EAM (force field) predicts that NiCoFe in P3m1 (remark: without LO-TO splitting) has a highest Γ-point phonon frequency of 270 1/cm.

GGA-PBEsol predicts that TiSn3S6Se2 in Cm has an a-axis lattice constant of 12.36 Å, a b lattice parameter of 7.514 Å and a unit-cell parameter c of 7.178 Å.

GGA-PBE predicts that WMoRu6 in Amm2 (under -4.5% of biaxial strain in the (11-20) plane) has a D(E) averaged from about 0.4 eV below to about 0.4 eV above E_F of 0.926 states/eV per atom.

GGA-PBEsol gives a (001)-oriented surface of B20 nickel monosilicide (4.5 Å thick film) a specific surface energy of 1.2 J m⁻².

GGA-PBEsol gives Ga3In2As3Sb2 in Cm an a-axis lattice constant of 7.359 Å, a b lattice parameter of 4.249 Å and a unit-cell parameter c of 17.62 Å.

GGA-PBE predicts that C(N) in delta′-dititanium nitride (1/10 substitution) has an energy of substitution of 1.9 eV.

GGA-PBE predicts that Si(Ti)[0] (site 2 of 2) in TiSiC2 in P3m1 (32 atoms per supercell, pure elements as reference) has an E_f of 0.4 eV.

GGA-PBE predicts that a (111)-oriented surface of bcc tungsten (3.6 Å thick film) has a D(E) averaged from about 0.2 eV below to about 0.2 eV above E_F of 1.714 states/eV per atom.

GGA-PBE predicts that a (100)-oriented surface of zirconium titanate (ZrTiO4) in I-4m2 (7.8 Å thick film) has a mean distance to the closest neighbouring atom of 1.918 Å, a vertical distance between the film's topmost and bottommost nuclei of 6.645 Å and a minimum interatomic distance of 1.776 Å.

GGA-PBE gives ZrYB4 in Immm an average distance between Zr and its 12 nearest neighbours of 2.622 Å.

r²SCAN gives the (110) surface of MnFeNi in Pmmm (6.0 Å film) (remark: doubtful: it includes the strain energy of another functional's geometry) a specific surface energy of 1.9 J m⁻².

DFT-LDA gives Al2In3Y3N8 in Cm an average distance between Al and its 6 nearest neighbours of 2.164 Å.

Experimentally, bulk TlBr (cubic, Pm-3m) has a band gap of 2.64 eV (4.2 K). HSE06@PBE gives a (110)-oriented surface of rock-salt thallium bromide in Fm-3m (4.6 Å thick film) a calculated bandgap of 4.2 eV.

GGA-PBE predicts that a (110)-oriented surface of dinickel silicide (Ni2Si) in Fm-3m (16.9 Å thick film) has a specific surface energy of 1.5 J m⁻².

WC gives the (111) surface of Zr3Al in Pm-3m (7.6 Å film) (remark: doubtful: it includes the strain energy of another functional's geometry) a specific surface energy of 1.9 J m⁻².

r²SCAN predicts that a (0001)-oriented surface of SnInAu in R-3m (7.6 Å thick film) has a work function Φ of 4.4 eV.

HSE06@PBE predicts that a sheet of MoWS2Te2 in Cm (1-layer slab) has a CBM depth below vacuum of 3.6 eV.

WC gives a (110)-oriented surface of AlYSi in Cmcm (3.7 Å thick film) a D(E) averaged from about 0.2 eV below to about 0.2 eV above E_F of 0.787 states/eV per atom.

HSE predicts that GaAl2InO6 in R3 (remark: doubtful: it includes the strain energy of another functional's geometry) has a mixing energy relative to InAl3O6 and InGa3O6 in the R3 structure of 11.78 meV/atom.

In the lab, CsI (Pm-3m) shows a volume of 47.62 Å³/atom (diffraction). r²SCAN gives CsI in Fm-3m a cell volume per atom of 59 Å³ per atom.

vdW-DF-cx gives a (11-20)-oriented surface of Ge3C in P3m1 (8.9 Å thick film) a CBM depth below vacuum of 4.4 eV.

WC predicts that a (001) film of IrCoSi2 (about 9 Å thick) has a work function Φ of 4.8 eV.

GGA-PBE predicts that a (001)-oriented surface of hafnium titanate (HfTiO4) in C2/m (19.5 Å thick film) has a mean distance to the closest neighbouring atom of 1.906 Å, a vertical distance between the film's topmost and bottommost nuclei of 19.34 Å and a minimum interatomic distance of 1.620 Å.

r²SCAN predicts that a sheet of Zn2PBr in R3m (4L) (remark: doubtful) has an IP of 3.9 eV.